Simulation summary

r2SCAN+SOC predicts that Nb3Rh [Pm-3n] (+1.5% biaxial strain in the (001) plane) has a volume of 17.4 Å³/atom. Measurements on unstrained Nb3Rh (Pm-3n) find a volume of 16.73 Å³/atom (diffraction). MS-B86bl gives LiNbRhTl [F4̄3m, #216] a calculated smallest direct gap of 1.089 eV.